crystal	space group	case	functional	remark	average volume per atom [A^3/atom]	lab value
niobium dioxide	I41/amd, no. 141	biaxially strained by -0.5% in the (001) plane	GGA-PBE	-	12	unstrained NbO2 (I41/a): volume 11.68 Å³/atom (diffraction)
Ti2N2FBr	Pmm2	-	DFT-LDA	-	14	-
cubic Laves phase CaPd2	-	-	GGA-PBEsol	-	18	-
Sr2Ti2As2OF2	I4/mmm	-	r²SCAN	-	18	-
Ga4Al2P3As3	Cm	+1% uniaxial strain along [010]	GFN1-xTB (tight binding)	-	23	-
WMn	Pm-3m, no. 221	-	PET-OMat-S (machine-learned potential)	not the ground state	13	-
GeBiSbSe4	I-4m2, no. 119	-	rSCAN	-	27	-
SnC2Si9	P3	+1% biaxial strain in the (0001) plane	GGA-PBE	-	18	-
silica	C2221, no. 20	biaxially strained by -1% in the (001) plane	r²SCAN	-	15	unstrained SiO2 (C2221): volume 15.08 Å³/atom (diffraction)
W2Mo2STe7	Cm, no. 8	-	rev-vdW-DF2	-	25	-
PtCo7Ge7Si	Cm	-1% biaxial strain in the (010) plane	PET-OMat-S (machine-learned potential)	-	13	-
hcp Ag	P63/mmc	+1.5% biaxial strain in the (0001) plane	SCC-DFTB (tight binding)	-	20	unstrained Ag (P63/mmc): volume 17.81 Å³/atom (diffraction)
Bi2CuSn	C2/m	at 0.5 GPa	GGA-PBE	-	26	-
ScIn3O6	Cm	-	PW91	-	14	-
copper scandium oxide	R3m, no. 160	-	GGA-PBEsol	-	12	CuScO2 (P63/mmc): volume 12.74 Å³/atom (290 K, diffraction)
TaNbP2	Imm2, no. 44	-	PET-MAD-S 1.6 (machine-learned potential)	-	16	-
zinc-blende aluminum arsenide	F-43m, no. 216	uniaxially strained by -3% along [111]	MACE-MPA-0 (machine-learned potential)	-	23	unstrained AlAs (F-43m): volume 22.67 Å³/atom (diffraction)
GeSi2O6	C2, no. 5	biaxially strained by -0.8% in the (100) plane	rigid-ion Morse (force field)	-	14	-
Ba4BiSb	Cmmm	-	MACE-MPA-0 (machine-learned potential)	-	45	-
strontium zirconate	Pm-3m, no. 221	pressurized to 12 GPa	SevenNet-l3i5 (machine-learned potential)	-	14	SrZrO3 (Pnma) at ambient pressure: volume 13.79 Å³/atom (diffraction)
Re2Al	I4/mmm, no. 139	-	AM05	-	14	-
TaSbO5	Cmcm, no. 63	-	GGA-PBEsol	-	18	-
Ba3ZrTi2O9	Pmm2	+1% uniaxial strain along [001]	PET-OMAD-S (machine-learned potential)	-	14	-
BaPbSn2O6	Amm2	-	r²SCAN	-	14	-
C54 titanium disilicide	Fddd, no. 70	-	GGA-PBEsol	-	14	volume 14.14 Å³/atom (diffraction)
ZrVF6	I4/mmm	-	MACE-MPA-0 (machine-learned potential)	-	18	ZrVF6 (Fm-3m): volume 16.74 Å³/atom (diffraction)
Sn4GeSiO8	P3m1, no. 156	-	SevenNet-0 (machine-learned potential)	-	17	-
Sn2BiTaO6	Fm-3m, no. 225	-	DFT-LDA	-	15	-
Cu2SnO4	I-42m, no. 121	-	r²SCAN	-	12	-
VCoSi	F-43m, no. 216	biaxially strained by +3% in the (001) plane	GGA-PBEsol	-	13	unstrained VCoSi (Pnma): volume 12.23 Å³/atom (293 K, diffraction)
Mg3S2Se	P3m1, no. 156	pressurized to 3 GPa	GGA-PBEsol	-	23	-
RuCo3Ge2Si2	Cm, no. 8	biaxially strained by -1% in the (001) plane	GGA-PBEsol	-	13	-